Within LDA, a sheet of Cd2AsI (remark: doubtful) is found to have a CBM depth below vacuum of 4.32 eV. Ag2BiLi4Sb (P-4m2, No. 115) (superlattice, 1/1 stacking) was studied in r²SCAN, where its average volume per atom equals 18.8 Å^3/atom. Within SCAN, MoS2Se2Ta (P-6m2, No. 187) (superlattice, 2/2 stacking) (remark: doubtful) is found to have an average DOS within approximately ±0.4 eV of the Fermi level of 0.330 states/eV per atom. Within PBE+D3(BJ), a nanosheet of AsBrV (remark: doubtful) is found to have a CBM depth below vacuum of 3.96 eV. Within PBE+D3(BJ), a nanosheet of BiSbSe2Te (two monolayers in the same orientation, selenium above tellurium) is found to have an ionization potential of 5.29 eV. A nanosheet of InSe (indium monoselenide) was studied in LDA, where its enthalpy of formation equals -0.45 eV per atom. Within GGA-PBE, Ta2Nb2CN2 (I-4m2) (1 + 1 superlattice) is found to have an average DOS within approximately ±0.4 eV of the Fermi level of 0.436 states/eV per atom. A nanosheet of Ga2SeTe (bilayer, one layer rotated by 180°, Se at the hollow site) was studied in HSE06@PBE (remark: doubtful), where its CBM depth below vacuum equals 3.61 eV. Within GGA-PBEsol, Ag4S4Ti (I-42m, No. 121) is found to have a cell parameter a of 5.900 angstrom, a cell length c of 10.83 angstrom, a density of 5.355 g/cm3, a mean nearest-neighbour (NN) spacing of 2.398 angstrom and a mean bond length at the S site for 5-fold coordination of 2.467 angstrom. Within PBE+D3(BJ), a nanosheet of SnS2 (tin(IV) sulfide) (two monolayers in the same orientation, sulfur above tin) is found to have a cell parameter a of 3.664 angstrom, a mean nearest-neighbour (NN) spacing of 2.582 angstrom, a separation of the outermost nuclei along the surface normal of 8.909 angstrom and an interlayer separation d (center to center) of 5.945 angstrom. Within GGA-PBE, HfTiN (Cmmm) (1 + 1 superlattice) is found to have a density of 9.525 g/cm3, a mean nearest-neighbour (NN) spacing of 2.141 angstrom, a cell parameter a of 7.027 angstrom, a unit cell dimension b of 7.563 angstrom, a cell length c of 3.154 angstrom and a mean bond length at the Ti site for 3-fold coordination of 2.110 angstrom. HfN4Ta2Ti (Pmm2, No. 25) (superlattice, 1/1 stacking) was studied in GGA-PBE, where its theoretical band-gap energy equals 0.00 eV. YTaO4 (yttrium tantalate) (P21, No. 4) was studied in PW91 (remark: doubtful: it includes the strain energy of another functional's geometry), where its enthalpy of formation equals -3.30 eV per atom. As measured, YTaO4 (M' monoclinic, P2/c) has a formation enthalpy of -2067 kJ/mol (powder, 298 K, oxide melt solution calorimetry with literature oxide enthalpies). A nanosheet of Bi2MnTe4 (bilayer, one layer rotated by 180°, Te directly above Te) was studied in PBE+D3(BJ), where its magnetic moment per atom equals 0.71 μB/atom. A nanosheet of In2SSe was studied in HSE06@PBE (remark: doubtful), where its CBM depth below vacuum equals 4.30 eV. A nanosheet of MoSe2 (molybdenum diselenide) (bilayer, one layer rotated by 180°, Se at the hollow site) was studied in LDA (VWN), where its theoretical minimum direct band gap equals 1.534 eV.